DFT results

- GeZrO4 (space group P21/m, #11): DFT-PBE volume per atom 12.0 Å³/atom; vs lab value: GeZrO4 (I41/a): volume = 10.41 Å³/atom (diffraction)
- PdNi3Ge2Si2 (space group Pm): MACE-MPA-0 (machine-learned potential) volume per atom 13.5 Å³/atom
- 21R-SiC (space group R3m), -0.75% uniaxial strain along [1-100]: DFT-PBEsol me* 0.51 m0; vs lab value: unstrained SiC (phase not stated): electron mass = 0.6 m_e (mean value)
- Hg2PbS2Se (space group I-4m2): DFT-PBEsol direction-averaged hole mass mh (harmonic mean) 0.352 m0
- rock-salt GeS: SevenNet-0 (machine-learned potential) K0 55 GPa; vs lab value: GeS (alpha-SnS type, Pnma): bulk modulus = 40.7 GPa
- Cs5RbBr6 (space group P2/m): DFT-PBE me* 0.33 m0
- rock-salt LiCl (space group Fm-3m), +3% biaxial strain in the (111) plane, other dimensions held: DFT-HSE06 computed band-gap energy 7.36 eV; vs lab value: unstrained LiCl (Fm-3m): band gap = 9.4 eV
- Pb3S2Se (space group I4/mmm, #139), (001)-plane biaxial strain: -1%: PET-OMat-S (machine-learned potential) lowest zone-center optical phonon frequency (negative if imaginary) 14.24 cm^-1
- Co2NiCu2 (space group R3m, #160), (0001)-plane biaxial strain: -1.5%: DFT-PBEsol density of states within about 0.2 eV of the Fermi energy 0.743 states/eV per atom, spin polarization P close to the Fermi level -53.03 %, largest local spin magnetic moment μ_spin 1.591 μB, strain energy Es 7.214 meV atom⁻¹, mean biaxial stress (tension positive) -7.377 GPa
- Hf2TaC2N (space group P-3m1, #164): DFT-PBEsol density of states within about 0.2 eV of the Fermi energy 0.249 states/eV per atom, free-carrier plasma energy averaged over all directions 5.866 eV, in-plane Drude plasma frequency 6.350 eV, unscreened plasma frequency along c 4.752 eV, direction-averaged ρλ 11.51 10⁻¹⁶ Ω m², basal-plane ρλ 9.971 10⁻¹⁶ Ω m²
- CdSnF4 (space group R-3m): DFT (LDA) (remark: doubtful) direction-averaged hole mass mh (harmonic mean) 2.937 m0
- Mg3CdZn2O6 (space group Cm, #8): SevenNet-0 (machine-learned potential) lowest zone-center optical phonon frequency (negative if imaginary) 72.33 cm^-1
- Ga3AlAs2P2 (space group Cm, #8): DFT-PBEsol volume per atom 21.4 Å³/atom
- In2Ga5N2Sb5 (space group Cm, #8): DFT-PBEsol formation enthalpy -0.02 eV/atom
- VTiO4 (space group Cmmm, #65): DFT-HSE06 net spin moment 0.17 μ_B/atom
- Hf2ZrC2N (space group I4mm, #107): PET-MAD-S 1.6 (machine-learned potential) K0 213 GPa
- Ga3AlN2As2 (space group Cmm2, #35): DFT (LDA) density of states within about 0.2 eV of the Fermi energy 0.133 states/eV per atom
- W2MoS6, sheet, -1% biaxial strain in its plane: rVV10 computed band-gap energy 1.90 eV
- ScAlN2 (space group Pna21, #33): DFT-PBE computed minimum direct band gap 3.097 eV
- GaSbTe3 (space group Immm, #71), under 4 GPa: DFT-PBE (remark: doubtful) density of states within about 0.2 eV of the Fermi energy 0.344 states/eV per atom
- InGaAsSb (space group Pmm2, #25): DFT-PBE (remark: without LO-TO splitting) highest phonon wavenumber at q = 0 (without LO–TO splitting) 213 cm^-1
- Na3LiS4 (space group P3m1), -1% biaxial strain in the (0001) plane: DFT-PBEsol (0001) out-of-plane strain 0.408 %
- K2WAgBr6 (space group Fm-3m, #225), under 1 GPa: DFT-PBEsol computed band-gap energy 0.00 eV
- MgCu2O4 (space group R3m, #160): MACE-MPA-0 (machine-learned potential) formation enthalpy -1.19 eV/atom
- NaLaW2O8 (space group I-4): DFT-PBE me* 1.77 m0
- Ag2CeAs2 (space group P-3m1, #164): DFT-PBE volume per atom 22.4 Å³/atom
- cubic CdS (space group F-43m, #216), under 8 GPa: DFT-PBEsol (remark: without LO-TO splitting) highest phonon wavenumber at q = 0 (without LO–TO splitting) 279 cm^-1; vs lab value: CdS (F-43m): highest zone-centre phonon = 246 cm⁻¹ (film, 4.1 nm, 100 K, in situ resonant Raman)
- spinel CdCr2S4 (space group Fd-3m), -0.5% biaxial strain in the (001) plane: PET-OMat-S (machine-learned potential) volume per atom 19.5 Å³/atom; vs lab value: unstrained CdCr2S4 (Fd-3m): volume = 19.05 Å³/atom (diffraction)
- Pd5InAs (space group P4/mmm, #123), (001)-plane biaxial strain: -3%: DFT (LDA) density of states within about 0.2 eV of the Fermi energy 0.160 states/eV per atom
- TaNbN (space group P3m1, #156): DFT-PBE (remark: doubtful) direction-averaged ρλ 10.30 10⁻¹⁶ Ω m², c-axis resistivity–mean free path product 9.494 10⁻¹⁶ Ω m²
- RuVO4 (space group Cmmm, #65): DFT-PBEsol volume per atom 9.9 Å³/atom
- BaAl2TiO6 (space group P4/mmm): DFT-r2SCAN volume per atom 10.3 Å³/atom